crystal & space group & system & method & remark & calculated E$_{gap}$ [eV] & experiment \\
\hline
MoAg & Pm$\bar{3}$m & - & HSE06 & - & 0.00 & - \\
SiCl$_{4}$ (silicon tetrachloride) & C2/c & - & DD-r2SCANH & - & 9.68 & - \\
Cs$_{2}$ZrI$_{3}$Cl$_{3}$ & Fmm2 & - & GW (G₀W₀@HSE06) & - & 4.34 & - \\
K$_{4}$Na$_{2}$SbBi & P$\bar{6}$m2 & -1.2% uniaxial strain parallel to [1$\bar{1}$00] & TASK & - & 1.72 & - \\
kyanite (Al2SiO5) & P-1 & -3.6% biaxial strain in the (100) plane & HSEsol & - & 8.04 & unstrained Al2SiO5 (kyanite, P-1): band gap = 9.4 eV (300 K, normal-incidence specular reflectance) \\
ordered CuIn$_{0.25}$Ga$_{0.25}$Al$_{0.5}$S$_{2}$ & Amm2 & +2% uniaxial strain parallel to [100] & GLLB-SC & - & 1.99 & - \\
CdHgZnSe3 & P3m1 & - & WC & - & 0.00 & - \\
ordered Ga$_{0.5}$Al$_{0.5}$P$_{0.25}$Sb$_{0.75}$ & C2 & - & HSEsol & - & 1.37 & - \\
Zr$_{8}$OsRu & P$\bar{1}$ & +0.8% uniaxial strain parallel to [001] & PBEsol & - & 0.00 & - \\
GdMgAsO & P4/nmm & - & HSE06 & - & 1.67 & - \\
MoPt$_{2}$Se$_{5}$Te & Cm & +1.5% strain along the [010] axis, no transverse cell relaxation & optPBE-vdW & - & 0.15 & - \\
LiF$_{2}$H & R$\bar{3}$m & ε$_{biax}$ = +3% in the (11$\bar{2}$0) plane & HSEsol & - & 10.15 & - \\
ordered VPtS$_{3}$Te$_{0.5}$Se$_{0.5}$ & P1 & ferromagnetic configuration & HSE06+D3(BJ) & - & 0.00 & - \\
CuGaSiTe4 & I-4 & on the lattice of CuInSiTe4 & mTASK & - & 1.59 & - \\
RhCu3Al6 & P3m1 & - & HSE06 & - & 0.00 & - \\
Mg2Cd3Te5 & I-4m2 & - & HSE06 & - & 2.13 & Cd0.6Mg0.4Te (alloy, F-43m): band gap = 2.35 eV (film, 5 K) \\
CSe$_{2}$ (carbon diselenide) & P4$_{2}$/mnm & external pressure of 4 GPa & mBJ+SOC & - & 1.65 & - \\
Cu2HgSnS2Te2 & Fmm2 & - & PBEsol & - & 0.00 & - \\
Zr$_{4}$Cr$_{2}$IrRh & P4/mmm & - & r²SCAN & - & 0.00 & - \\
WMo$_{2}$Te$_{6}$ & C2/m & ε$_{biax}$ = +1.2% in the (001) plane & HSE06 & - & 0.00 & - \\
HfSn$_{4}$S$_{8}$Se$_{2}$ & P3m1 & - & mBEEF & - & 1.02 & - \\
ordered FrNa$_{0.5}$Li$_{0.5}$Te & P$\bar{4}$m2 & - & r²SCAN & - & 2.30 & - \\
Zr$_{3}$S$_{2}$Se$_{2}$Te$_{2}$ & P3m1 & P3m1 ordering, 16% unlike pairs & mBEEF & doubtful: a label or description may not fit the structure that was computed & 0.00 & - \\
NaLi2CrO4 & I-42m & - & r²SCAN & doubtful: the gap is so narrow that the bands may be crossed or inverted & 0.03 & - \\
MnNbO$_{3}$ & R$\bar{3}$c & - & LDA & - & 0.00 & - \\
USb (uranium antimonide) & P6$_{3}$/mmc & wurtzite starting geometry & PBEsol & - & 0.00 & USb (NaCl type, Fm-3m): band gap = 0 eV (metallic, no gap) \\
RbTaI$_{6}$ & R$\bar{3}$m & - & HSEsol & - & 1.79 & - \\
CaAl$_{2}$As$_{2}$ & R$\bar{3}$m & +1.8% [1$\bar{1}$00]/[11$\bar{2}$0] shear strain & LDA & doubtful: the gap is so narrow that the bands may be crossed or inverted & 0.07 & - \\
MgMnIr2 & R-3m & - & PBEsol+DMFT & - & 0.00 & - \\
Sn3O4 & P21/c & +3% biaxial strain in the (100) plane & HSE06 & - & 2.64 & Sn3O4 (P21/c): band gap = 2.46 eV (powder, nanostructure, UV-vis diffuse reflectance) \\
Al$_{4}$B$_{2}$P$_{5}$Sb & P3m1 & - & M06-SX & - & 0.00 & - \\
C$_{3}$H$_{12}$AlN & R3m & constrained to the C$_{3}$H$_{12}$GaN lattice & RS-DDH & - & 8.61 & - \\